Simulation summary

* niobium nitride (Nb3N2) in C2/m: r²SCAN volume per atom 12.4 Å³/atom
* nickel palladium tin oxide (Ni2PdSnO5) in Pm: r2SCAN+U+rVV10 volume per atom 10.8 Å³/atom
* Be4AlO4N in Imm2: r²SCAN bulk modulus B 207 GPa
* LiAg2AsO4 in P-42c: r²SCAN optical dielectric constant calculated with r2SCAN 4.10
* Fe2AlGe in I4/mmm, (100) surface: r²SCAN surface energy σ 1.02 J/m²
* Cs12Pb12B12Se37 in P1: r2SCAN+rVV10 magnetization M 0.00 Bohr magnetons per atom
* scandium gallium nitride (ScGa2N3) in Imm2: r²SCAN volume per atom 11.4 Å³/atom
* copper zinc oxide (Cu6ZnO8) in Fm-3m: r²SCAN ΔH_f -0.80 eV/atom
* manganese zirconium oxide (MnZrO3) in Ibca: r2SCAN+U magnetization M 0.00 Bohr magnetons per atom
* YRhOsS5 in Pca21: r2SCAN+rVV10 computed minimum direct band gap 0.15 eV
* LiMgGe3N5 in P21, no spin: r²SCAN computed minimum direct band gap 3.23 eV
* copper mercury oxide (Cu2Hg2O5) in I41/a: r2SCAN+rVV10 ρ 8.69 g/cc, formation energy ΔE_cp relative to the most competing phases 137 meV atom⁻¹, cohesive energy 3.11 eV/atom
* Be4CN in R-3m: HSE computed minimum direct band gap 1.10 eV
* barium vanadium carbide (BaVC) in P42/mmc: r²SCAN volume per atom 24.0 Å³/atom
* zirconium oxide (ZrO2) in Cmcm: r²SCAN volume per atom 15.3 Å³/atom [measured: ZrO2 (P21/c): volume 11.74 Å³/atom (diffraction)]
* Te4SO4 in P-1, no spin: r2SCAN+rVV10 volume per atom 21.9 Å³/atom
* Fe12Si2O21(OH)2 in C2: the RPA on the spins' coupling (on r2SCAN+U's orbitals) FM stabilisation energy in the random-phase approximation (RPA) -217 meV per magnetic atom
* bismuth osmium oxide (BiOsO4) in C2/c: r2SCAN linear response, Monte Carlo AFM transition temperature T_N from linear-response J_ij 410 K
* TiAg7 intermetallic in Fm-3m: r²SCAN volume per atom 17.5 Å³/atom
* FeCo3 in Fm-3m, (331) surface: r²SCAN workfunction 4.52 eV
* tin tungsten oxide (SnWO3) in P-3, no spin: r2SCAN+rVV10 ΔH_f -1.74 eV/atom
* Tl6Ba6Hf4IrTa7O36 in R-3m: r²SCAN shear modulus μ 77 GPa, Young's modulus E 200 GPa
* NiSc2Se5 in Cm: r2SCAN+rVV10 (remark: the magnetic order is undecided) magnetization M 0.04 Bohr magnetons per atom
* ruthenium niobium oxide (RuNb2O6) in P321: r²SCAN ρ 6.38 g/cc, formation energy ΔE_cp relative to the most competing phases 22 meV atom⁻¹, cohesive energy 6.45 eV/atom
* CaVO3 in P21: r²SCAN (remark: the magnetic order is undecided) largest local moment 0.72 μ_B, μ_0M_s 0.15 T, E(lowest non-FM order) − E(FM) 0.2 meV per magnetic atom
* Ca2Nb2O6F in Fd-3m: GGA-PBEsol ΔH_f -3.01 eV/atom
* InRhTiO5 in P21/c: r²SCAN ρ 6.44 g/cc, formation energy ΔE_cp relative to the most competing phases 24 meV atom⁻¹, cohesive energy 5.42 eV/atom
* gallium nitride (Ga3N2) in Imm2: r²SCAN magnetization M 0.00 Bohr magnetons per atom
* SrW5Ge3 in P-1: r²SCAN volume per atom 19.4 Å³/atom
* SrScAlTiO6 in P21: DD-r2SCANH with spin-orbit coupling computed E_g 5.60 eV
* VPt2Sb3 in P63/mmc: r2SCAN+rVV10 ΔH_f -0.37 eV/atom
* Fe5Sn7 in I4mm: r²SCAN volume per atom 19.5 Å³/atom